We ran HSE06 on HfMnPt2 [I4/mmm, No. 139] and found that its total magnetic moment per atom is 1.14 μB/atom.
We ran PBEsol on TiNbMn4 [F-43m] and found that its total magnetic moment per atom is 0.35 μB/atom.
We ran LDA on VPt2Ga [Fm-3m, No. 225] and found that its total magnetic moment per atom is 0.39 μB/atom.
We ran PBEsol on YBaCuFeO5 [P4mm] (+2% uniaxial strain along [001], other dimensions held) (remark: not the ground state) and found that its total magnetic moment per atom is 0.49 μB/atom.
We ran HSE06 on CoMoF6 [R-3, No. 148] (remark: not the ground state) and found that its total magnetic moment per atom is 0.62 μB/atom.
When BaNi3O4 [Cmmm, No. 65] is calculated with r2SCAN, the total magnetic moment per atom is 0.25 μB/atom.
We ran HSE06 on CrAuTe4 [P2/m] (remark: not the ground state) and found that its total magnetic moment per atom is 0.50 μB/atom.
When LiFeF4 [Cmmm] is calculated with PBE0, the total magnetic moment per atom is 0.00 μB/atom.
When AgMn2InTe4 [I-42m, No. 121] is calculated with MS0, the total magnetic moment per atom is 0.00 μB/atom.
When K2RuO2F [P-3m1, No. 164] is calculated with LDA+SOC, the total magnetic moment per atom is 0.07 μB/atom.
When Mn2CoGa [F-43m] (+2.4% biaxial strain in the (111) plane) is calculated with MS-PBEl, the total magnetic moment per atom is 2.00 μB/atom. In experiments on unstrained Mn2CoGa (F-43m), the saturation moment per atom is 0.495 μB (polycrystal, 5 K, SQUID).
We ran HSE06 on paramontroseite VO2 [Pnma] (+1.8% shear strain between [001] and [100]) and found that its total magnetic moment per atom is 0.33 μB/atom.
We ran PBEsol+U on NiSc2SiO6 [R-3, No. 148] and found that its total magnetic moment per atom is 0.20 μB/atom.
When PtNi2Co3 [P4/mmm, No. 123] is calculated with r2SCAN+rVV10, the total magnetic moment per atom is 1.25 μB/atom.
When Mn3SnGe2 [P6/mmm, No. 191] is calculated with PBEsol+SOC, the total magnetic moment per atom is 0.98 μB/atom.
We ran r2SCAN+rVV10 on Co4Ti3Mn [Im-3m, No. 229] and found that its total magnetic moment per atom is 0.84 μB/atom.
We ran mTASK on InMnGaF6 [P312, No. 149] (+3% biaxial strain in the (0001) plane) and found that its total magnetic moment per atom is 0.56 μB/atom.
We ran revTPSS on VS2 [P6_3/mmc, No. 194] (on the lattice of NbS2) and found that its total magnetic moment per atom is 0.31 μB/atom.
We ran BEEF-vdW on V2Ag3Au5 [Amm2] and found that its total magnetic moment per atom is 0.44 μB/atom.
When ScMnNiPt [F-43m, No. 216] is calculated with r2SCAN+SOC, the total magnetic moment per atom is 1.22 μB/atom.
We ran PBEsol on CaMn2Sb2 [P2_1/m, No. 11] (on the lattice of CaMn2Bi2) and found that its total magnetic moment per atom is 1.36 μB/atom.
We ran r2SCAN on Fe5Ga [Cmmm] (+1.6% biaxial strain in the (001) plane, other dimensions held) and found that its total magnetic moment per atom is 2.22 μB/atom.
We ran PBEsol on FeCoSn4 [I422, No. 97] and found that its total magnetic moment per atom is 0.15 μB/atom.
We ran PBEsol+SOC on Co2IrAl3 [P4/mmm] and found that its total magnetic moment per atom is 0.06 μB/atom.
When Cu2CrBr6 [R-3] is calculated with rVV10, the total magnetic moment per atom is 0.44 μB/atom.
We ran PBEsol on Zr3Ir6Fe2Co [C2/m, No. 12] and found that its total magnetic moment per atom is 0.32 μB/atom.
When LaFe2Ga2 [I4/mmm, No. 139] is calculated with WC, the total magnetic moment per atom is 0.71 μB/atom.
When CoMoN2 [P6_3/mmc, No. 194] is calculated with optPBE-vdW, the total magnetic moment per atom is 0.72 μB/atom.
When CrCuTe4 [P2/m, No. 10] (-3% biaxial strain in the (100) plane) is calculated with r2SCAN, the total magnetic moment per atom is 0.46 μB/atom.
We ran HISS on LiLu2RuO6 [P21/c] (-2.4% uniaxial strain along [010], other dimensions held) and found that its total magnetic moment per atom is 0.30 μB/atom.
We ran r2SCANh on La6IrO12 [R-3] (+1.6% uniaxial strain along [0001]) and found that its total magnetic moment per atom is 0.16 μB/atom.
We ran PBEsol+SOC on W3Fe5 [P4/mmm, No. 123] (at 3 GPa) and found that its total magnetic moment per atom is 1.17 μB/atom.